Simulation summary

Crystal, Symmetry, System, Theory, Remark, Result, expt.
TiNiCuAl, F-43m, at 8 GPa, optB88-vdW, without LO-TO splitting, highest-frequency Γ mode without LO–TO splitting 320 1/cm, -
GeNb3C3Sn, R3m, -, PET-OMAD-S (machine-learned potential), -, Hill shear modulus 29.57 GPa; Young's modulus (Voigt–Reuss–Hill average) 83.16 GPa; elastic stiffness coefficient c11 192.4 GPa; elastic stiffness coefficient c12 103.7 GPa; elastic stiffness coefficient c13 121.4 GPa; elastic stiffness coefficient c33 277.8 GPa, -
intermetallic Al2Pd3Zn, P4/mmm, -, DFT-PBEsol, -, cell volume per atom 14.0 Å³/atom, -
lanthanum aluminum oxide (La6Al2O), Fm-3m, -, DFT-r2SCAN, -, lowest ω_opt(Γ) (< 0 if imaginary) 18.27 1/cm, -
intermetallic BaScPdCd, R3m, -, DFT-HSE06, -, formation enthalpy -0.43 eV per atom, -
barium copper silicide (BaCu2Si), P63/mmc, -, DFT-r2SCAN, -, electron-phonon resistivity at 300 K 23.4 micro-ohm cm, -
Ti3TaGe2, P-3m1, -, DFT-PBEsol, without LO-TO splitting, highest-frequency Γ mode without LO–TO splitting 306 1/cm, -
InGa2As2Sb, Cm, -, MACE-MPA-0 (machine-learned potential), -, cell volume per atom 27.9 Å³/atom, -
calcium bismuth tin oxide (CaBi2SnO6), R3, -, SCAN+rVV10, -, theoretical band-gap energy 3.31 eV, -
PtNO2F6, Cmmm, -, DFT-PBEsol, -, net spin moment 0.09 μB/atom, -
yttrium antimonide (Y2Sb), P4/nmm, -, MS-PBEl, -, electronic density of states near the Fermi level (within about 0.2 eV) 0.761 states/eV per atom, -
antifluorite Mg2Si, -, +1.5% [001]/[110] shear strain, WC, doubtful: the gap is so narrow that the bands may be crossed or inverted, theoretical minimum direct band gap 1.805 eV, "unstrained Mg2Si (antifluorite, Fm-3m): smallest direct gap 2.27 eV (E0 transition at k = 0, tentative assignment, electroreflectance)"
Cs2SbF5, Cmcm, -, DFT (LDA), doubtful: it includes the strain energy of another functional's geometry, formation enthalpy -2.82 eV per atom, -
cesium lithium tantalum sulfide (CsLi2TaS4), I-42m, -, DFT-PBEsol, -, cell volume per atom 25.3 Å³/atom, -
LiS8, P-1, at 4.5 GPa, HSE06+D3(BJ), -, theoretical band-gap energy 0.00 eV, -
zirconium vanadium nickel germanide (ZrVNi2Ge4), P4mm, -, DFT (LDA), -, electronic density of states near the Fermi level (within about 0.2 eV) 0.851 states/eV per atom; maximum local spin moment 0.000 μ_B, -
Sb2Se2Te, R3m, -, rVV10, -, cell volume per atom 30.1 Å³/atom, volume 28.79 Å³/atom (diffraction)
W2Ti2CN, I-4m2, -, TPSS, -, electronic density of states near the Fermi level (within about 0.2 eV) 0.724 states/eV per atom, -
HfPt2Si2, I4/mmm, on the lattice of HfNi2Si2, SCAN, -, electronic density of states near the Fermi level (within about 0.2 eV) 0.426 states/eV per atom, -
BaZn2GeAs, I4mm, -, DFT-PBEsol, without LO-TO splitting, highest-frequency Γ mode without LO–TO splitting 194 1/cm, -
InGa4As5, R3m, -, AK13, -, CBM effective mass 0.07 m₀, -
BaCa2FeO5, Immm, -, DFT-PBEsol, doubtful, cell volume per atom 12.9 Å³/atom, -
barium gallium silicide (BaGa4Si3), P4/mmm, constrained to the BaGa4Al3 lattice, AM05, -, theoretical band-gap energy 0.00 eV, -
PbCdLa2O4Br2, Amm2, -, DFT-r2SCAN, -, CBM effective mass 0.98 m₀, -